{"compound": "clean Ge(001)-2×1 at an in-plane strain of −1.5%", "system": "reaction Si2H6(g) → Si2H5* + H* (dissociative adsorption) at the two atoms of one dimer (bare Ge and bare Ge), 2.48 nm² cell", "method": "r2SCAN+rVV10", "d(Si-Ge) of the new bond, product [Å]": 2.38, "d(H-Ge) of the new bond, product [Å]": 1.54}
{"compound": "interstitial H in amorphous Ga-Zn-O with an Ga/Zn atomic ratio of 1/2", "system": "charge +1, as a hydroxyl whose O is bonded to Zn at 2.00 Å, Zn at 2.11 Å, Ga at 2.32 Å, with the next O 2.45 Å from H", "method": "DFT-r2SCAN", "remark": "a learned potential made the glass; this method's wavenumbers just missed their lab check", "harmonic vibrational frequency of the O-H stretch [cm^-1]": 3700, "d(O–H) [Å]": 0.970, "q_Bader(H) [e]": 0.59}
{"compound": "fluorinated (-111)-oriented surface of monoclinic-phase HfO2 with fluorine at 18.3 atoms per square nanometre", "system": "one impact of a neutral 35 eV Ar atom, incident along the normal, on a line that passes 1.14 Å from F 1.0 Å above the top and 1.30 Å from Hf 0.5 Å below the top, slab at 0 K, depths below the host's highest atom, negative above it", "method": "r2SCAN molecular dynamics", "remark": "one trajectory, not a mean", "projectile depth at 1 fs [Å]": -4.00, "projectile depth at 6 fs [Å]": -3.35, "projectile depth at 11 fs [Å]": -2.70, "projectile depth at 16.3 fs [Å]": -2.06, "projectile depth at 18.5 fs [Å]": -1.80, "projectile depth at 22.2 fs [Å]": -1.43}
{"compound": "amorphous Al2O3 surface with an OH density of 7.2 nm⁻²", "system": "reaction MoCl5 → MoCl4* + Cl* at a full inhibitor layer of hexanethiol (bound by HexSH + OH* → C6H13S* + H2O; 4.5 per nm²), less one molecule per cell,, 1.11 nm² cell", "method": "r2SCAN+rVV10", "remark": "one patch of a glass that a learned potential made; the slab has a lower form", "net Bader charge of the reacting Al atom at the TS [e]": 2.54, "net Bader charge of the reacting O atom at the TS [e]": -1.33, "net Bader charge of the reacting Mo atom at the TS [e]": 2.17, "net Bader charge of the reacting Cl atom at the TS [e]": -0.64}
{"compound": "rock salt Al0.67Sc0.33N with Mg on 2.08% of the cation sites and Hf on 2.08% of the cation sites", "system": "stress-free, one quasi-random Al30Sc16HfMgN48 cell", "method": "HSE06 on r2SCAN+rVV10 geometries", "remark": "not checked against measurements", "VBM position with the wurtzite VBM as zero, anion-aligned [eV]": 1.06, "CBO with respect to the wurtzite phase (anion-aligned, positive if higher than in wurtzite) [eV]": -1.11}
{"compound": "4H-silicon carbide", "space_group": "P63mc", "system": "tin substitutional on carbon (Sn_{C}), 4H polytype, hexagonal (h) C site, neutral, 1e20 defects/cm³", "method": "r2SCAN + T-matrix and Boltzmann transport", "remark": "this method missed its lab check", "average phonon-defect relaxation rate 1/τ at 2 THz, mass mismatch only [ns⁻¹]": 1.3, "average phonon-defect relaxation rate 1/τ at 3 THz, mass mismatch only [ns⁻¹]": 11, "average phonon-defect relaxation rate 1/τ at 4 THz, mass mismatch only [ns⁻¹]": 78, "average phonon-defect relaxation rate 1/τ at 6 THz, mass mismatch only [ns⁻¹]": 310, "average phonon-defect relaxation rate 1/τ at 8 THz, mass mismatch only [ns⁻¹]": 79, "average phonon-defect relaxation rate 1/τ at 12 THz, mass mismatch only [ns⁻¹]": 76}
{"compound": "gas-phase dissociative electron attachment e⁻ + Ta(allyl)Cl4 → TaCl4⁻ + allyl", "method": "r2SCAN-D4//ωB97X-D3(BJ)", "remark": "not checked against measurements; a ground state's spin is unsure", "thermodynamic energy threshold E_thr at 0 K [eV]": 0.04}
{"compound": "Al3Sc", "space_group": "Pm-3m", "method": "RPBE on rescaled r2SCAN geometries", "ΔEf [eV/atom]": -0.44, "measured": "formation enthalpy = -174 kJ/mol (L12 ordered cubic, 300 K)"}
{"compound": "cubic tantalum carbide (TaC)", "space_group": "Fm-3m", "system": "dissolved Ge, rich limits set by the pure elements or spontaneous vacancies, ignoring other compounds", "method": "optB86b-vdW on r2SCAN geometries", "remark": "not checked against measurements", "activation energy for interstitial diffusion at equilibrium under Ta-rich conditions, referenced to the most stable site [eV]": 8.69, "activation energy for interstitial diffusion at equilibrium under C-rich conditions, referenced to the most stable site [eV]": 9.28}
{"compound": "gas-phase dissociative electron attachment e⁻ + RuMeCl → RuCl⁻ + CH3", "method": "ωB97M-V//ωB97X-D3(BJ)", "remark": "not checked against measurements; a ground state's spin is unsure", "thermodynamic energy threshold E_thr at 0 K [eV]": 0.82}
{"compound": "magnesium-doped Hf0.5Zr0.5O2 in the polar Pca2_1 phase, Mg on 6.25% of cation sites with compensating V_O on 3.12% of O sites", "system": "(111) film at +2% biaxial strain, one quasi-random Hf15Zr15Mg2O62 cell", "method": "DFT-PBEsol", "remark": "not checked against measurements", "unit-cell parameter a [Å]": 5.262, "b lattice parameter [Å]": 5.083, "c-axis length [Å]": 5.083}
{"compound": "c-silicon", "system": "interstitial cadmium (Cd_{i}), net spin 1 μB at charge +1 and 0 μB at charge 0, in a metastable form at charge +1", "method": "DD-r2SCAN", "remark": "one charge is never the lowest (negative U)", "(+/0) CTL above the VBM [eV]": 0.07, "(+/0) CTL below the CBM [eV]": 1.08}
{"compound": "gas-phase reaction GaH2(NiPr2) → GaH + HNiPr2", "method": "CCSD(T)//PBE0-D3(BJ)", "remark": "not checked against measurements", "single-step enthalpy barrier at 298 K [kJ mol⁻¹]": 232.7}
{"compound": "hydrogen–bromine neutral-atom pair in isolation", "system": "lowest electronic state found, head-on collision, by centre-of-mass energy", "method": "scalar-relativistic PBE0", "remark": "not checked against measurements", "apsis of the collision at 1000 eV [Å]": 0.1702, "apsis of the collision at 3000 eV [Å]": 0.0887}
{"compound": "Ru(0001) with one hcp-bound O atom per four top-layer Ru atoms (2×2 periodicity)", "system": "surface Ru atom (bonded to O and 9 Ru, and to Br of the adsorbate; 1.1 Å below the adsorbate-free surface's top heavy atom; one of 3 alike) beside reacted SiBr4 (split into Br2Si (on O and Ru) and 2 × Br (on Ru)), coverage 0.99 per nm²", "method": "RPBE ΔSCF on r2SCAN+rVV10 geometries", "remark": "its lab check passed, but had no case like this; other products may be lower", "Ru 3d5/2 core-level binding energy (CLBE, Fermi-level reference, aligned to one measured peak) [eV]": 280.08, "Ru 3d5/2 relative binding energy (substrate line set to zero) [eV]": 0.09}
{"compound": "gaseous CuI2", "system": "name: copper diiodide", "method": "ωB97M-V//ωB97X-D3(BJ)", "remark": "not checked against measurements; the double hybrid and the other functionals disagree; includes a large, rough spin-orbit shift; a ground state's spin is unsure", "ionization energy (adiabatic) [eV]": 8.66}
{"compound": "gas-phase dissociation BF3(OMe2)⁻ (in loosely held pieces) → BF2(OMe2) + F⁻", "method": "ωB97M-V//ωB97X-D3(BJ)", "remark": "not checked against measurements", "dissociation energy (T = 0 K) [eV]": 5.06}
{"compound": "formation of [Cr(C2O4)(H2O)4]⁺ from [Cr(H2O)6]³⁺ and C2O4²⁻ in aqueous solution with release of 2 H2O", "system": "ligand, in any protonation state: oxalate", "method": "r2SCAN-D4/SMD//B3LYP-D4 with no outer waters", "remark": "the same calculation in ωB97M-V/SMD missed its lab check; the method's mean absolute error on like measurements is 8.8 log units", "log₁₀ K_bind (25 °C)": 27.5}
{"compound": "interstitial Cl in amorphous In-Zn-O with an In/Zn atomic ratio of 2/1", "system": "at a site where it rests at charge -1 as a chloride ion, with Cl bonded to Zn at 2.43 Å, In at 2.55 Å, Fermi level at the conduction band minimum, against ½Cl2", "method": "HSE06 (relaxed in HSE06)", "remark": "a learned potential made the glass; not checked against measurements; one site in one model; the glass itself moved as HSE06 relaxed it", "energy of formation for charge state -1 [eV]": -0.27}
{"compound": "gaseous W(CO)(NH3)", "system": "name: ammine(carbonyl)tungsten", "method": "CCSD(T)//ωB97X-D3(BJ)", "remark": "not checked against measurements", "vertical ionization potential [eV]": 5.81, "ionization energy (adiabatic) [eV]": 5.77, "EA_vert [eV]": 0.54, "EA_adiab [eV]": 0.75, "first VDE of the corresponding monoanion [eV]": 0.88}
{"compound": "wurtzite aluminum nitride", "space_group": "P63mc", "system": "boron–vacancy complex (B_{Al}–v_{Al}), charge 0, spin 3/2, about C1 symmetry, nucleus: Al with 4 N at 1.86 to 1.93 Å, 3.57 Å from the atom with the most spin", "method": "r2SCAN on HSE06 geometries", "aluminum-27 nuclear quadrupole coupling eQV_zz/h [MHz]": 4.13, "Voronoi spin population of the atom [electrons]": -0.002}
{"compound": "zinc-blende gallium arsenide", "space_group": "F-43m", "system": "interstitial manganese (Mn_{i})", "method": "r2SCAN with HSE06 band edges", "remark": "a lower state may be missing; spin-orbit coupling matters here, and is left out; less sure for a partly filled d or f shell", "(2+/+) CTL above the VBM [eV]": 0.96, "(2+/+) CTL below the CBM [eV]": 0.39}
{"compound": "CHCHCHCHCHC adsorbed on the Si-terminated (112) surface of tetragonal MoSi2", "method": "r2SCAN+rVV10//rev-vdW-DF2", "remark": "the same calculation in rev-vdW-DF2 missed its lab check", "formation energy referenced to gas-phase CH4 and H2 [eV]": 7.23}
{"compound": "cubic nickel disilicide (NiSi2)", "space_group": "Fm-3m", "system": "randomly placed B atoms on Si sites, 5.8 per 100 lattice sites, or 9% of the Si sites", "method": "r2SCAN on PBEsol geometries", "density of states at the Fermi level [states/(eV atom)]": 0.25}